compound & space group & system & method & remark & calculated smallest direct gap [eV] & experiment \\
\hline
Sn2Ge2H & - & atomically thin sheet, Br substitution at the outermost H sites & r2SCAN+rVV10 & doubtful: the gap is so narrow that the bands may be crossed or inverted & 0.109 & - \\
(010)-oriented MgCaC4 surface & Cm, #8 & 7.4 Å thick film & HSE06@PBE & - & 4.201 & - \\
(100)-oriented PbSbO2Br surface & I4mm, #107 & 3.9 Å thick film & DFT-HSE06 & - & 3.517 & bulk PbSbO2Br (alloy, I4/mmm): band gap = 2.67 eV (UV/Vis diffuse reflectance) \\
(11-20)-oriented Cd2SSe surface & P3m1, #156 & 6.4 Å thick film & DFT-HSE06 & - & 2.770 & - \\
2H-GaP & - & - & GLLB-SC & - & 2.270 & GaP (P63mc): band gap = 2.19 eV (nanostructure, film, 10 K, photoluminescence excitation) \\
(11-20)-oriented SnPb4Se5 surface & R-3m, #166 & 8.7 Å thick film & DFT (LDA) & - & 0.888 & - \\
MoWSe4 & Pmma, #51 & atomically thin sheet, 3 monolayers & HSEsol & - & 1.773 & bulk MoWSe4 (alloy, P63/mmc): smallest direct gap = 1.6 eV (80 K, reflectance) \\
GeBiSbTe4 & R3m, #160 & - & HSEsol & - & 0.626 & GeBiSbTe4 (trigonal, R-3m): band gap = 0.2 eV \\
Cs2TiCl4Br2 & Imm2 & (110) surface, 18.0 Å film & DFT-HSE06 & - & 2.989 & - \\
(100)-oriented Al4GaP5 surface & I-4, #82 & 8.6 Å thick film & HSE06@PBE & - & 1.623 & - \\
zinc-blende CdSe & - & - & GLLB-SC & - & 1.302 & band gap = 1.7 eV (zincblende, 300 K) \\
(11-20)-oriented wurtzite InAs surface & - & 12.9 Å thick film & DFT-HSE06 & - & 1.371 & InAs (wurtzite, P63mc): band gap = 0.48 eV (nanostructure, 10 K, polarized photocurrent spectroscopy) \\
TaVO5 & P21/m & (010) surface, 9.4 Å film & DFT-HSE06 & - & 2.670 & - \\
(110)-oriented Sr2SeS surface & P4/mmm, #123 & 9.3 Å thick film & DFT (LDA) & - & 2.509 & - \\
(010)-oriented GeSiO4 surface & Cmmm, #65 & 9.3 Å thick film & HSEsol & - & 3.486 & - \\
(11-20)-oriented AlGaB2N4 surface & P3m1, #156 & 7.2 Å thick film & PBE0@PBE & - & 4.062 & - \\
BiSbS3 & C2/m, #12 & atomically thin sheet, number of layers: 1 & PBE+D3(BJ) & - & 1.411 & - \\
Bi3SbTe6 & Pm, #6 & atomically thin sheet, number of layers: 1 & DFT-HSE06 & - & 1.547 & - \\
BiSbSeTe2 & R3m, #160 & - & optB88-vdW & - & 0.267 & - \\
GeAsSe & Pnna, #52 & atomically thin sheet, 2 monolayers & DFT-HSE06 & - & 2.555 & - \\
(11-20)-oriented YKS2 surface & R-3m, #166 & 8.1 Å thick film & HSE06@PBE & - & 3.664 & - \\
SiS2 & - & film with its surfaces parallel to the (110) planes, thickness ≈ 10 Å, Te substituted for the outermost S & HSE06@PBE & - & 2.549 & - \\
(100)-oriented Ta2BaO6 surface & Pbam, #55 & 12.2 Å thick film & HSE06@PBE & - & 5.274 & bulk Ta2BaO6 (tetragonal, P4/mbm): band gap = 3.8 eV \\
(010)-oriented HgCd2STe2 surface & Imm2, #44 & 6.7 Å thick film & HSE06@PBE & - & 1.466 & - \\
GaS & R-3m & - & DFT-HSE06 & - & 2.384 & GaS (3-layer polytype, R-3m): band gap = 2.55 eV (film, room-temperature photoluminescence) \\
Sc2O3 & R-3c & (0001) surface, 4.7 Å film & DFT (LDA) & - & 2.998 & bulk Sc2O3 (Ia-3): band gap = 5.7 eV \\
tetradymite-type Bi2Se2Te & - & atomically thin sheet, 3 monolayers & DFT (LDA) & - & 0.550 & bulk Bi2Se2Te (alloy, R-3m): band gap = 0.25 eV (ARPES at 10-80 K) \\
(11-20)-oriented PdTeSe surface & P3m1, #156 & 3.9 Å thick film & DFT-r2SCAN & - & 1.011 & - \\
(11-20)-oriented ZnSiN2 surface & P3m1, #156 & 9.2 Å thick film & HSE06@PBE & - & 2.418 & - \\
InSbSTe2 & R3m & sheet, 1 layer & HSEsol & - & 1.119 & - \\
Sb2SeTe2 & R3m, #160 & atomically thin sheet, 2 monolayers & PBE0@PBE & - & 1.089 & bulk Sb2SeTe2 (R-3m): band gap = 0.34 eV (296 K, optical transmission) \\
(100)-oriented Cd3SSeTe surface & Imm2, #44 & 4.4 Å thick film & DFT-PBEsol & - & 1.596 & - \\